Simulation summary

r2SCAN meta-GGA gives Zn2Al3 (space group R-3m) a formation energy of 0.03 eV/atom. DFT (PBEsol) predicts that In2Ge2O7 (space group C2/m) (in the unit cell of Y2Ge2O7) (remark: without LO-TO splitting) has a highest zone-center phonon of 920 cm-1. r2SCAN meta-GGA gives AuSn2 (space group R-3m) a volume of 25.3 Å³/atom. Measurements on AuSn2 (Pbca) find a volume of 23.88 Å³/atom (diffraction). r2SCAN meta-GGA gives CsInCl2 (space group C2/c) (in the unit cell of CsInBr2) a calculated band gap of 3.09 eV. r2SCAN meta-GGA gives MoPt2Zn (space group P4/mmm) (remark: without LO-TO splitting) a highest zone-center phonon of 229 cm-1. DFT (PBEsol) gives ZrInSb2 (space group Amm2) a density of states within about 0.2 eV of the Fermi level of 0.329 states/eV per atom, a mean Fermi velocity of 6.838 10⁵ m/s, a shear modulus (Hill average) of 40.97 GPa, a Young's modulus (Hill average) of 105.0 GPa, a Drude plasma energy (mean over directions) of 4.508 eV and a resistivity times mean free path, ρλ (mean over directions) of 19.88 10⁻¹⁶ Ω m². DFT (PBEsol) gives InMnVF6 (space group P312) a lattice constant a of 5.469 Å, a density of 3.750 g/cm³ and a mean distance to the nearest neighbour of 2.051 Å. M06-HF predicts that SnO2 (space group P3221) has a calculated smallest direct gap of 10.51 eV. In experiments on SnO2 (P42/mnm), the band gap is 3.7 eV (n-type). DFT (PBEsol) predicts that ordered Cs2.5Rb0.5Au2I (space group C2/m) has a shear modulus (Hill average) of 4.44 GPa, a Young's modulus (Hill average) of 11.58 GPa, a highest zone-centre vibration of the computed cell of 91.03 cm⁻¹, an energy of mixing from Cs3Au2I and Rb3Au2I in the Immm structure of -0.413 meV/atom, a Poisson's ratio (Hill average) of 0.304 and a longitudinal speed of sound in a polycrystal of 1.744 km/s. HSE06 hybrid DFT gives Ga2PN (space group P4/mmm) (-1.2% biaxial strain parallel to (001)) a lowest optical phonon at the zone centre (negative if imaginary) of -261.5 cm⁻¹. r2SCAN meta-GGA predicts that A15 V3Pd (space group Pm-3n) has a formation energy of -0.14 eV/atom. DFT-LDA predicts that Hf2RuN3 (space group Immm) (remark: doubtful: it includes the strain energy of another functional's geometry) has a formation energy of -1.42 eV/atom. PBEsol+SOC predicts that LaFeMnSi2 (space group I-4m2) has a density of states within about 0.2 eV of the Fermi level of 0.589 states/eV per atom, a largest spin moment on one atom of 2.719 μB and a largest orbital moment on one atom, in size of 0.032 μB. PET-OMAD-S (machine-learned potential) predicts that YBiO2S (space group P3m1) has a bulk modulus of 111 GPa. DFT (PBEsol) predicts that TiPdAuIn (space group F-43m) has a density of states within about 0.2 eV of the Fermi level of 0.591 states/eV per atom, a mean Fermi velocity of 4.140 10⁵ m/s, an elastic constant C11 of 153.1 GPa, an elastic constant C12 of 154.9 GPa, an elastic constant C44 of 70.14 GPa and a Drude plasma energy (mean over directions) of 4.194 eV. optB88-vdW predicts that BaAl2PtAu (space group I4mm) has a volume of 22.9 Å³/atom.